Au18Al17TaS36 (P-3m1)
functional: B3LYP
remark: the magnetic order is undecided
largest local moment: 0.97 μ_B
magnetization: 0.02 T

K2Zr(PO4)2(0001) (P-3)
functional: band alignment in G0W0 (on r²SCAN's bands)
E_vac − E_VBM (G0W0, lowest-energy surface): 7.81 eV
one-shot GW electron affinity at the most stable facet: -0.43 eV

NaNi17CuIn36Sn5(010) (P1)
functional: r²SCAN
remark: on the NiIn4 side of (010), C next to Ni, O to In and Ni
dissociation barrier of adsorbed CO2 (r2SCAN): 0.50 eV
dissociative chemisorption energy of CO2 with fragments on neighbouring sites at the r²SCAN level: -0.27 eV
r2SCAN TS energy for CO2 dissociation relative to the gas-phase molecule and clean surface: 0.41 eV

Na3(CO3)F (R-3c)
functional: HSE
calculated smallest valence-to-conduction band separation at the same k-point: 6.54 eV

SmRu2Ge2 (I4/mmm)
functional: r²SCAN
ΔH_f: -0.72 eV/atom

Ce2AlN3 (C2/c)
functional: r²SCAN
ΔH_f: -1.58 eV/atom

Cs3Y2I9 (P63/mmc)
functional: r²SCAN
mass density: 4.21 g/cm³
signed distance to the hull of all other phases (positive above): -2 meV atom⁻¹
cohesion energy: 3.28 eV/atom

ordered Ni2Ge0.5Si0.5(021) (Pmn21), without spin polarization
functional: r²SCAN
surface energy γ: 1.82 J m⁻²

SrRu8O20 (P-421m)
functional: r²SCAN
ΔH_f: -1.19 eV/atom

Ag2InBSe4 (I-4)
functional: G0W0 with spin-orbit coupling
calculated electronic band gap: 1.55 eV

BiCu2SbS4 (Pm)
functional: HSE
calculated smallest valence-to-conduction band separation at the same k-point: 0.95 eV

Ba2HfTiO6(100) (Fm-3m)
functional: r²SCAN
ionization energy: 4.00 eV

FeB (I41/amd)
functional: r²SCAN
largest local moment: 2.19 μ_B
magnetization: 1.52 T
abs(P(E_F)): 39 %
min(E_non-FM) − E_FM: 29 meV per magnetic atom
experimental value: FeB (FeB type, Pnma): saturation moment per atom 0.56 μB (bulk magnetic measurements); FeB (Pnma): ordered moment 1.1 μB (for Fe, 4 K, magnetisation)

La4PaNb10Al20 (I4/m)
functional: r²SCAN
average energy of a set of vacancies: 1.84 eV

Ba24In16GaP31 (P1)
functional: HSEsol
ΔH_f: -0.92 eV/atom

AsSe2 (C2/m)
functional: G0W0 with spin-orbit coupling
calculated electronic band gap: 1.06 eV

Mo6Co5Si2 (C2/m), pair: Co Si
functional: PET-OMATPES, in a cluster expansion on structures that the potential relaxed and DFT didn't
disordering temperature from a cluster expansion fitted to a machine-learning potential: 960 K
complete disordering temperature (MLIP-based cluster expansion): 1060 K
antisite fraction at 1000 K from an MLIP-based cluster expansion: 64.6 %
chemical ordering energy from a cluster expansion fitted to a machine-learning potential: 60 meV atom⁻¹

SrTa2O4 (Pmmn)
functional: r²SCAN
bulk elastic modulus: 168 GPa

SrLa2SnF4 (R-3m)
functional: a learned potential, on slabs that it relaxed and DFT didn't
weighted surface energy ⟨γ⟩ from the Wulff construction (slabs optimised with an ML potential, not with DFT): 0.53 J m⁻²
surface area share of the dominant form in the equilibrium morphology (slabs relaxed by ML potential, not DFT): 72 %
equilibrium morphology flatness from MLFF-optimised slabs without DFT re-optimisation: 1.01
elongation of the Wulff polyhedron based on surface slabs relaxed by a machine-learned force field instead of DFT: 1
Wulff shape sphericity (MLIP-relaxed slabs, no DFT relaxation): 0.88

Sr3SiO (Pnma)
functional: HSE
calculated smallest valence-to-conduction band separation at the same k-point: 0.76 eV
experimental value: optical gap 0.84 eV (from a Tauc plot for a direct gap, at room temperature, by diffuse reflectance, on a pressed powder)

Pr2TeF4 (R-3m)
functional: r²SCAN+rVV10
bulk elastic modulus: 101 GPa

Pd21PtGe8Te6 (Cm)
functional: r²SCAN
volume per atom: 17.6 Å³/atom

Pt5Al3(111) (Cmmm)
functional: r²SCAN
surface energy γ: 1.81 J m⁻²

LiThCu4(131) (Cmmm)
functional: r²SCAN
electron work function: 3.55 eV

Ni8Cu3Ga4Ge4(001) (Amm2), slab: large
functional: r²SCAN
H adsorption energy (r2SCAN): -0.49 eV
adsorption energy of CH3 calculated with the r²SCAN functional: 0.70 eV
r2SCAN adsorption energy of H relative to that of CH3: -1.19 eV

TiWC2 (R-3m)
functional: r²SCAN
bulk elastic modulus: 330 GPa

La2AsN (P21/m)
functional: r²SCAN
bulk elastic modulus: 69 GPa

CsCl-type CsI (Pm-3m)
functional: HSE
calculated smallest valence-to-conduction band separation at the same k-point: 5.05 eV
bandgap calculated with spin–orbit coupling (SOC): 4.69 eV
experimental value: band gap 6.2 eV, band gap 6.2 eV

CsBa6TiRu4O18 (P-3m1), face: (0 0 1)
functional: GGA-PBEsol
area-weighted mean surface energy from the Wulff construction: 0.44 J m⁻²
proportion of the equilibrium particle surface occupied by the dominant facet type: 59 %
equilibrium crystal shape (ECS) flatness: 2.94
elongation of the crystal's equilibrium form: 1
particle sphericity from the Wulff construction: 0.74
5 nm particle formation energy: -2.053 eV/atom

Hf7WC8(100) (Fm-3m), slab: large
functional: RPBE
DFT (RPBE) adsorption energy for H*: -0.26 eV

ZnGeTe2 (P3m1), H_{i} defect
functional: r²SCAN+rVV10, against HSE06's band edges
donor depth below E_c: 0.67 eV
acceptor ionization energy ΔE_A from the valence band edge: 0.80 eV
depth of the defect's deepest level from the nearer band edge: 0.67 eV
ΔE_form(H_i, q = +1) at the VBM: 0.96 eV

Sb2Te3 (P21/c)
functional: r²SCAN+rVV10
ΔH_f: -0.09 eV/atom
experimental value: Sb2Te3 (R-3m): formation enthalpy -0.1224 eV/atom (powder, 298 K, EMF with glycerol electrolyte)